Computed values

Crystal  Symmetry  Case  Method  Remark  Cell volume per atom [A^3/atom]  measured
Ca₂HfSnO₆  Fm3̄m  pressurized to 4.5 GPa  r²SCAN  -  13  -
PdNiSi₂  P4mm  pressurized to 3 GPa  PET-MAD-S 1.6 (machine-learned potential)  -  13  -
ordered Ge₀.₄Si₀.₆  R3m  ε_biax = +2.4% in the (0001) plane  Tersoff (force field)  -  22  -
ZnSnN₂  Pm  -  PET-OMAD-S (machine-learned potential)  -  14  -
HfZrGeSiO₈  I4̄  -  GGA-PBE  -  10  -
Pt2Ge  P63/mmc  -  GGA-PBE  -  16  -
La₂RuMnO₆  Fm3̄m  -  CHGNet 0.3.0 (machine-learned potential)  -  13  -
brookite TiO2  Pbca  -0.5% biaxial strain in the (001) plane  GGA-PBEsol  -  11  unstrained TiO2 (Pbca): volume = 10.72 Å³/atom (diffraction)
cubic PbHfO3  Pm-3m  -  PW91  -  14  PbHfO3 (Pbam): volume = 14.10 Å³/atom (100 K, diffraction)
Co₂Pt₂PdNi  C2/m  ε_biax = -1% in the (001) plane  GGA-PBE  -  13  -
GeC₂O₆  C222  -  GGA-PBE  -  11  -
NiCu₂  I4/mmm  -  GGA-PBE  -  12  -
Ca2Eu2In3Ge4  C2/m  -  PBE+U  -  26  -
TiAl2  Cmmm  -  EAM (force field)  -  17  volume = 16.09 Å³/atom (diffraction)
MgZnNI  R3m  pressurized to 16 GPa  GGA-PBE  -  15  -
ZrWSi  Ima2  -  GGA-PBEsol  -  16  -
Zn₃Bi  I4/mmm  -  AM05  -  19  -
SnSSe  P2/m  -  PBE+D3(BJ)  doubtful  24  -
HfTiB2  P21/m  -0.5% biaxial strain in the (001) plane  GGA-PBE  -  12  -
LaNi₂Ge₂  I4/mmm  -  GGA-PBEsol  -  17  -
Dy₃Co₉Al₃Si₂  P6̄2m  -  GGA-PBE  -  14  -
Ni2AgCu  Fm-3m  -  PET-OMat-S (machine-learned potential)  -  13  -
Al2CS  P3m1  -  LDA  -  15  -
TiNb₃C₂N₂  P3m1  ε_biax = +0.5% in the (0001) plane  r²SCAN  -  11  -
TiSi  Cmmm  at 5 GPa  LDA  -  13  -
FeNiB₂  Amm2  -  MACE-MPA-0 (machine-learned potential)  -  8  -
PbSrHf₂O₆  P4/mmm  pressurized to 12 GPa  GGA-PBE  -  13  -
Ga₃AlAs₃Sb  Cm  uniaxial strain ∥ [001]: +1.6%  GGA-PBEsol  -  24  -
NbAg  P4/nmm  -  GGA-PBEsol  -  17  -
CsCoCl₃  R3̄m  -  MACE-MPA-0 (machine-learned potential)  not the ground state  27  CsCoCl3 (P63/mmc): volume = 27.09 Å³/atom (diffraction)
Pb₃Si₃C₄Ge₂  P3m1  uniaxial strain ∥ [11̄00]: -1%  rev-vdW-DF2  -  18  -
ordered Ge₀.₆₂₅Si₀.₃₇₅  Pmm2  uniaxial strain ∥ [100]: +0.75%  GGA-PBEsol  -  22  -